First-principles data

According to r²SCAN, Ti$_2$Co$_2$Ag in No. 71 (remark: doubtful) has a net magnetic moment μ of 0.12 μ_B/atom.
According to r²SCAN, AlLuO3 in P-6m2 has a heat of formation of -3.14 eV/atom.
According to PBEsol, ScAlO3 in Pmc21 has a compression modulus of 198 GPa. In experiments on ScAlO3 (orthorhombic perovskite, Pnma), the bulk modulus is 232 GPa (298 K).
At the HSE06 level, Ni3PdIn8 in Pm-3m (remark: doubtful) shows a density of states within about 0.4 eV of the Fermi energy of 0.312 states/eV per atom.
According to r²SCAN, C in Fd-3m (+3% shear strain between [110] and [001]) has a total energy per atom referenced to zero strain of 9.310 meV atom⁻¹ and a shear stress of 17.57 GPa.
At the HSE06 level, Ag2CdSnSe3S in Pm shows a heat of formation of -0.37 eV/atom.
At the GFN1-xTB (tight binding) level, beta-Ga$_2$O$_3$ in No. 12 (-1% strain applied along the [010] axis) shows a total energy per atom referenced to zero strain of 0.610 meV atom⁻¹ and a tension-positive uniaxial stress of -1.701 GPa.
At the PBEsol level, MgScGaO$_4$ in No. 74 shows a low-frequency dielectric constant of 12.6.
According to r²SCAN+rVV10, ZrNi$_2$Si$_2$ in No. 139 (-1.5% equibiaxial strain in (110)) has a cell volume per atom of 13.3 A^3/atom. As measured, unstrained ZrNi2Si2 (I4/mmm) has a volume of 13.61 Å³/atom (diffraction).
According to PBEsol+SOC, MnPbO$_3$ in No. 148 has a net magnetic moment μ of 0.00 μ_B/atom.
At the HISS level, TiGeSi in No. 44 shows a theoretical energy band gap of 0.00 eV.
At the PBEsol level, Mg$_3$CdSe$_2$Te$_2$ in No. 160 shows a frequency of the lowest Γ-point optical mode (negative values denote imaginary frequencies) of 28.06 cm⁻¹.
According to PBEsol+U, KLaTi$_2$O$_6$ in No. 12 has a theoretical energy band gap of 3.94 eV.
At the revM06 level, TlGa$_2$AlAs$_4$ in No. 121 shows a cell volume per atom of 24.2 A^3/atom.
At the PET-OMat-S (machine-learned potential) level, BaRhCoSb$_2$ in No. 119 shows a heat of formation of -0.50 eV/atom.
According to r²SCAN+D4, ordered Al$_{0.5}$In$_{0.5}$O in No. 107 (-1% strain applied along the [110] axis) has a cell volume per atom of 14.8 A^3/atom.
According to vdW-DF-cx, As$_2$SSe$_2$ in No. 166 (-3% equibiaxial strain in (0001)) (remark: without LO-TO splitting) has a highest Γ-point phonon frequency of 274 cm⁻¹.
At the HSE06+D3(BJ) level, MoVSe$_4$ in No. 187 shows a heat of formation of -0.80 eV/atom.
According to PBEsol, TiPtNi$_2$ in No. 63 (remark: doubtful) has a total EPC strength λ of 0.166 and a conduction-electron mean free path at 300 K of 46.67 nm.
According to mBJ, Be2TeO in Cmmm has a threshold energy for strong absorption (10 per micrometer) of 4.011 eV, a R at 589 nm of 18.14 %, a RI at 589 nm of 2.472, an extinction coefficient at 589 nm of 0.155, a RI at 193 nm of 2.495 and an extinction coefficient at 193 nm of 1.842.
At the r²SCAN+D3(BJ) level, HfTiS4 in P-3m1 (+3.6% biaxial strain in the (0001) plane, other dimensions held) shows an average nearest-neighbor distance ⟨d$_{NN}$⟩ of 2.510 Å, a distance from hafnium to the closest atom in its first coordination shell of 2.542 Å and a longest Hf bond length in the first coordination shell of 2.542 Å.
According to AM05, IrPt3 in Pmmm has a heat of formation of 0.06 eV/atom.
According to HSE06, CaMgBi in I4/mmm has a frequency of the lowest Γ-point optical mode (negative values denote imaginary frequencies) of 54.64 cm⁻¹.
At the PBEsol level, Au$_3$ZnGa$_2$ in No. 123 shows a cell volume per atom of 16.4 A^3/atom.
At the revTPSS level, ScIn$_2$S$_4$Br in No. 12 shows a theoretical energy band gap of 0.49 eV.
At the r²SCAN level, ordered ScSi$_{0.5}$Ge$_{0.5}$ in No. 38 (strained +1.12% in shear between [010] and [001]) shows a frequency of the lowest Γ-point optical mode (negative values denote imaginary frequencies) of 152.9 cm⁻¹.
According to rVV10, WS2 in P63mc has a density of states within about 0.2 eV of the Fermi energy of 0.405 states/eV per atom.
At the HISS level, Ca$_2$Pb$_3$O$_8$ in No. 12 (under an applied pressure of 5 GPa) shows a theoretical lowest direct bandgap of 3.470 eV.
According to PBEsol, Pd$_2$AgAs in No. 225 has a density of states within about 0.2 eV of the Fermi energy of 0.420 states/eV per atom, an average band velocity magnitude at E$_F$ of 6.497 10⁵ m/s, a Drude plasma energy ħω_p averaged over directions of 5.722 eV and an orientationally averaged ρλ figure of merit of 10.42 10⁻¹⁶ Ω m².
At the PBEsol level, Cs$_2$ZnSnTe$_4$ in No. 121 shows a compression modulus of 18 GPa.
At the r²SCAN level, BeCd2ZnTe4 in R3m shows a frequency of the lowest Γ-point optical mode (negative values denote imaginary frequencies) of 27.03 cm⁻¹, a ⟨ε$_∞$⟩ of 7.488 and a long-wavelength index of refraction (isotropic average) of 2.736.
At the SevenNet-l3i5 (machine-learned potential) level, BiGaO$_2$S in No. 99 shows a heat of formation of -1.21 eV/atom.